First-principles data

Compound; Symmetry; Case; Theory; Remark; Result; experiment
Na2PbI4; #65; -2.4% biaxial strain in the (001) plane; r2SCAN meta-GGA; -; "strain energy per atom 3.447 meV atom⁻¹; ⟨σ∥⟩ (tension positive) -0.613 GPa"; -
B1 YN; -; +1% biaxial strain in the (001) plane; HSE06 hybrid DFT; -; "theoretical lowest direct band-gap energy E_dir 1.547 eV; strain energy per atom 3.291 meV atom⁻¹; ⟨σ∥⟩ (tension positive) 3.535 GPa"; unstrained YN (Fm-3m): smallest direct gap = 1.45 eV (powder, optical absorption edge)
LaNiSb2; #129; -; HSE06 hybrid DFT; -; electronic density of states near the Fermi level (within about 0.2 eV) 0.409 states/eV per atom; -
InAlSb2; #156; -; DFT (PBEsol); -; "theoretical density 5.021 g/cc; mean NN distance 2.711 angstrom; a-axis length 4.470 angstrom; c 7.366 angstrom; average distance from the Al site to its 4 nearest neighbors 2.702 angstrom"; -
In6PN4Sb; #156; -; DFT (PBEsol); -; wavenumber of the lowest-lying optical phonon at the Brillouin zone centre (negative if imaginary) 17.35 cm^-1; -
geikielite (MgTiO3); R-3; -4.5% uniaxial strain along [0001]; r2SCAN meta-GGA; without LO-TO splitting; highest Γ-point phonon frequency 724 cm^-1; unstrained MgTiO3 (R-3): highest zone-centre phonon = 714 cm⁻¹ (powder, 293 K, Raman spectroscopy)
MgAuIn; F-43m; -; PET-OMat-S (machine-learned potential); -; cell volume per atom 23 Å3/atom; -
Mg4Bi2O; #139; -; DFT-LDA; -; theoretical band gap Eg 0.0 eV; -
LaAuMn2; #160; -; BLYP; "not the ground state; doubtful: it includes the strain energy of another functional's geometry"; ΔHf 0.0 eV per atom; -
BiSbNb2O8; #8; -; DFT-LDA; -; cell volume per atom 13 Å3/atom; -
FeNiP; #189; +3.6% shear strain between [11-20] and [0001]; vdW-DF-C09; -; net magnetization 0.4 μB/atom; -
CdInPS; R3m; -2.4% uniaxial strain along [0001]; r2SCAN meta-GGA; -; "a-axis length 4.191 angstrom; c 19.98 angstrom; theoretical density 4.757 g/cc; mean NN distance 2.521 angstrom; shortest P–neighbor distance in the first coordination shell 2.522 angstrom; longest P–X distance (X = first-shell neighbor) 2.530 angstrom"; -
Mg4LaSi3; #123; on the lattice of Mg4LaGa3; DFT (PBEsol); -; "phonon-limited in-plane resistivity ρab at 300 K 49.42 μΩ cm; c-axis resistivity due to electron-phonon scattering at 300 K 21.53 μΩ cm; λ 0.265; electron mean free path λ (300 K) 8.690 nm"; -
NbW2CN2; Amm2; -; DFT-LDA; doubtful: it includes the strain energy of another functional's geometry; ΔHf -0.7 eV per atom; -
Cu2AlBSe4; #82; +1.5% uniaxial strain along [001]; HSE06 hybrid DFT; -; theoretical band gap Eg 2.6 eV; -
PbVO2H; #123; -; HSE06 hybrid DFT; not the ground state; net magnetization 0.4 μB/atom; -
alpha-FeF3; -; -; DFT (PBEsol); not the ground state; net magnetization 1.2 μB/atom; -
Ta2O5; #59; -3% biaxial strain in the (001) plane, other dimensions held; DFT (PBEsol); -; "strain energy per atom 44.58 meV atom⁻¹; ⟨σ∥⟩ (tension positive) -17.84 GPa"; -
RbKCdO2; #107; -; HSE06 hybrid DFT; -; theoretical band gap Eg 3.0 eV; -
NaGeSb; #186; +2% biaxial strain in the (0001) plane, other dimensions held; HSE06 hybrid DFT; -; theoretical band gap Eg 0.3 eV; -
SrSiAs2; #122; -; AM05; -; hole eff. mass (directional harmonic avg.) 0.263 mₑ; -
H8N2IBr; #99; -; rVV10; -; cell volume per atom 13 Å3/atom; -
BaN3Cl; #11; -; N12; -; ΔHf -0.9 eV per atom; -
CdGa4Bi4Se; #160; on the lattice of CdGa4Sb4Se; r2SCAN meta-GGA; -; "mean NN distance 2.610 angstrom; average distance from the Bi site to its 4 nearest neighbors 2.671 angstrom"; -